optB88-vdW run on Janus PtSSe (P3m1, #156) (remark: doubtful: it relaxed to a cell whose proportions differ from the given one's by over 8%) finished: volume = 20 Å³ per atom
DFT (PBEsol) run on MnP-type PtGe (Pnma) finished: volume = 16 Å³ per atom [expt.: volume 16.14 Å³/atom (diffraction)]
PBE+D3(BJ) run on SnS2 (Fd-3m) finished: volume = 24 Å³ per atom
DFT (PBEsol) run on B2 YCu finished: volume = 20 Å³ per atom
PET-OMat-S+D3(BJ) (machine-learned potential) run on Y2ScAlN4 (P2/m, #10) finished: volume = 12 Å³ per atom
MACE-MPA-0 (machine-learned potential) run on Fe2Co2PdPtNi2 (R3m, #160) finished: volume = 13 Å³ per atom
PBE+D3(BJ) run on TiCl4 (P2/c) finished: volume = 25 Å³ per atom [expt.: TiCl4 (P21/c): volume 29.62 Å³/atom (150 K, diffraction)]
PET-MAD-S 1.6 (machine-learned potential) run on TiTaNbC3 (P3m1, #156) finished: volume = 11 Å³ per atom
r2SCAN meta-GGA run on Pd2Ni5IrSi8 (Cm, #8) finished: volume = 13 Å³ per atom
PET-OMAD-S (machine-learned potential) run on AlB2P2As (P3m1, #156) finished: volume = 15 Å³ per atom
PBE+D3(BJ) run on Cd2SO (P-4m2, #115) finished: volume = 21 Å³ per atom
DFT-LDA run on GeBiSbSe4 (R3m, #160) finished: volume = 25 Å³ per atom
PET-OMAD-S+D3(BJ) (machine-learned potential) run on HfSSe (P2/m, #10) finished: volume = 21 Å³ per atom
r2SCAN+rVV10 run on MgSn2Ge3O6 (Pmm2, #25) finished: volume = 15 Å³ per atom
DFT-LDA run on Bi4S3Te3 (Cm, #8) finished: volume = 29 Å³ per atom
MACE-MPA-0+D3(BJ) (machine-learned potential) run on Ba4Te3Se (Pm-3m) finished: volume = 41 Å³ per atom